{"formula": "half-Heusler TaFeSb", "sg": "F-43m", "xc": "MACE-MPA-0 (machine-learned potential)", "volume [Å3/atom]": 17.2}
{"formula": "B2 TiRu", "sg": "Pm-3m", "xc": "DFT-PBE", "volume [Å3/atom]": 14.6, "experimental value": "volume 14.47 Å³/atom (diffraction)"}
{"formula": "AuBr", "case": "sheet, +1% biaxial strain in its plane", "xc": "DFT-r2SCAN", "remark": "without LO-TO splitting", "top zone-centre optical mode [cm-1]": 241}
{"formula": "trigonal ordered Ga₀.₅Al₀.₅N", "sg": "P3m1", "xc": "DFT-PBEsol", "remark": "without LO-TO splitting", "top zone-centre optical mode [cm-1]": 700}